Simulation summary

InGaP2 in Cmmm, orthorhombic, 1 + 1 superlattice / MACE-MPA-0 (machine-learned potential) / average volume per atom: 25 Å³ per atom
SrMgPH in P-6m2, hexagonal / PET-OMat-S (machine-learned potential) (remark: doubtful: the cell's symmetry or starting geometry may have kept it from a lower structure) / average volume per atom: 19 Å³ per atom
Na2SrSeS in P3m1, trigonal, 1 + 1 superlattice / HSE / average volume per atom: 26 Å³ per atom
bismuth selenide chloride in P63mc, hexagonal / HSE06+D3(BJ) / average volume per atom: 28 Å³ per atom
Ag2In2SeSTe2 in R3m, rhombohedral, 1 + 1 superlattice / MACE-MPA-0 (machine-learned potential) / average volume per atom: 31 Å³ per atom
HfMn2AsP in Pmmn, orthorhombic, 2 + 2 superlattice / PET-OMat-S (machine-learned potential) / average volume per atom: 14 Å³ per atom
CoPd3 in I4/mmm, tetragonal / MACE-MPA-0 (machine-learned potential) / average volume per atom: 15 Å³ per atom
Zr4RhCu in Cmmm, orthorhombic / PET-OMAD-S (machine-learned potential) / average volume per atom: 19 Å³ per atom
TiWRu6Al4 in Pmma, orthorhombic, 2 + 2 superlattice / r²SCAN / average volume per atom: 14 Å³ per atom
magnesium thioaluminate in I-4, tetragonal / r²SCAN / average volume per atom: 22 Å³ per atom; vs experimental value: MgAl2S4 (Pnma): volume = 19.10 Å³/atom (diffraction)
Zn2Pt3 in R-3m, rhombohedral / GGA-PBEsol / average volume per atom: 15 Å³ per atom
W2Pt2AlCu in P21/m, monoclinic, 2 + 2 superlattice / MACE-MPA-0 (machine-learned potential) / average volume per atom: 15 Å³ per atom
Ca2La2Zn2Al in R3m, 4 + 4 superlattice / HSE / average volume per atom: 29 Å³ per atom
AgCuAuI2Br2 in C2, 1 + 1 superlattice / GFN1-xTB (tight binding) (remark: doubtful: it relaxed to a cell whose proportions differ from the given one's by over 8%) / average volume per atom: 32 Å³ per atom
Hf4Au2AlIn in P4/mmm, tetragonal, 1 + 1 superlattice / PET-OMat-S (machine-learned potential) / average volume per atom: 20 Å³ per atom
BaSrMgZnN in Pmmm, orthorhombic, 1 + 1 superlattice / PET-MAD-S 1.6 (machine-learned potential) / average volume per atom: 26 Å³ per atom
scheelite-type calcium molybdenum oxide / r²SCAN / average volume per atom: 13 Å³ per atom; vs experimental value: volume = 12.99 Å³/atom (298 K, diffraction)
Ti2Cu3 in I4/mmm, tetragonal / GGA-PBEsol / average volume per atom: 13 Å³ per atom; vs experimental value: volume = 13.77 Å³/atom (diffraction)
Hf2ZrScNb4 in Cmm2, orthorhombic, 2 + 2 superlattice / HSE / average volume per atom: 21 Å³ per atom
MgPtAl in P63/mmc / r²SCAN / average volume per atom: 16 Å³ per atom
ScAlTe2 in P-3m1, trigonal, 4 + 4 superlattice / r²SCAN+D3(BJ)-ATM / average volume per atom: 25 Å³ per atom
MnNiSeS in Pmm2, orthorhombic, 1 + 1 superlattice / optPBE-vdW / average volume per atom: 18 Å³ per atom
Th2SnPbS6 in Pm, monoclinic, 1 + 1 superlattice / GGA-PBEsol / average volume per atom: 24 Å³ per atom
MgAgP in P4/nmm, tetragonal / PET-OMAD-S (machine-learned potential) / average volume per atom: 17 Å³ per atom
Mg2GeSiN4 in I-4, tetragonal / GGA-PBEsol / average volume per atom: 11 Å³ per atom
body-centered cubic gold / HSE / average volume per atom: 18 Å³ per atom; vs experimental value: Au (Fm-3m): volume = 16.96 Å³/atom (diffraction)
RbTlF2 in Amm2, 1 + 1 superlattice / r²SCAN+rVV10 / average volume per atom: 22 Å³ per atom
BaSr2TeSeS in P1, triclinic, 2 + 2 superlattice / HSE / average volume per atom: 34 Å³ per atom
VMoNi4 in Pmmm, orthorhombic, 1 + 1 superlattice / mBEEF / average volume per atom: 11 Å³ per atom
TiNb in P-6m2, hexagonal, 1 + 1 superlattice / PET-MAD-S 1.6 (machine-learned potential) / average volume per atom: 18 Å³ per atom
Sc3AsS2 in Immm, orthorhombic / GGA-PBEsol / average volume per atom: 18 Å³ per atom
TiNb2Mo3 in Cmmm / PET-OMat-S (machine-learned potential) / average volume per atom: 17 Å³ per atom